[DFT-PBEsol] TiRu [R-3m]: density of states within about 0.4 eV of the Fermi energy = 0.283 states/eV per atom, isotropically averaged Drude plasma energy = 4.970 eV, intraband plasma frequency ωp (E ∥ ab) = 4.971 eV, ħω_p,c = 4.966 eV, direction-averaged ρλ = 14.54 10⁻¹⁶ Ω m², bulk resistivity × MFP, basal plane = 14.53 10⁻¹⁶ Ω m²
[LAK] Li₃Sb [P6₃/mmc, hexagonal]: calculated lowest direct bandgap = 2.501 eV; vs measured: Li3Sb (Fm-3m): smallest direct gap = 3.1 eV (film, optical)
[PBE+D3(BJ)] Ta2Mo2SSe7 [P3m1], neutral Mo vacancy (site 1 of 2), 36-atom cell, from the pure elements: defect formation energy = 5.48 eV
[DFT-PBEsol] GeSe₂, (110)-cut slab, thickness ≈ 7 Å, S substituted for the outermost Se: total density of states (TDOS) at EF = 0.347 states/eV per atom
[DFT-PBE] As₃Ga₄InSb₂ [Imm2, orthorhombic]: volume = 27.4 Å³/atom
[DFT-PBEsol] AgAuCoGa [P4mm, tetragonal]: volume = 14.5 Å³/atom
[MACE-MPA-0 (machine-learned potential)] ZrMoIr2Si2 [Pmn21]: bulk modulus K = 228 GPa
[revPBE] 3C-CSi, neutral vacant Si site (VSi), 54-atom simulation cell, Si-rich chemical potentials (remark: doubtful: it includes the strain energy of another functional's geometry): defect formation energy = 7.19 eV
[PET-OMat-S+D3(BJ) (machine-learned potential)] Hf₃S₅Se [R3, rhombohedral]: lowest optical phonon frequency at Γ (imaginary shown as negative) = 53.05 cm⁻¹
[DFT-PBE] InMg [P4/mmm, tetragonal]: unit cell dimension a = 3.271 Å, c-axis lattice parameter = 4.361 Å, D_calc = 4.952 g/cm³, mean distance to the closest neighbouring atom = 3.179 Å, minimum distance between any two atoms = 3.179 Å; vs measured: a = 3.24, c = 4.38 Å (β'', L10, approximate composition, stable below about 300 C)
[DFT (LDA)] AlAsInSb [Pmm2, orthorhombic]: volume = 27.8 Å³/atom
[TPSS] Cu₃PS₄ [Pmn2₁, orthorhombic], neutral Cu on the S site (CuS) (site 1 of 3), supercell size: 32 atoms: calculated largest energy gap near the Fermi level = 0.598 eV, calculated HOMO-LUMO gap = 0.000 eV
[DFT (LDA)] Cd₄SSe₂Te [Pmm2, orthorhombic]: volume = 27.4 Å³/atom
[SevenNet-l3i5 (machine-learned potential)] AlO₃Y [R32, rhombohedral], neutral vacant O site (VO) (next to 2 Al and 2 Y), 40-atom cell, chemical potentials of the pure elements: defect formation energy = 6.66 eV
[HSE06@PBE] Si, (111) surface plane, hydrogen-terminated film, 12.6 Å thick: valence band maximum below the vacuum level = 5.10 eV
[DFT-PBE] Si₂TiV [Pmmm, orthorhombic], W substituting for vanadium (W_V), 25% W-doped: density of states within about 0.4 eV of the Fermi energy = 0.660 states/eV per atom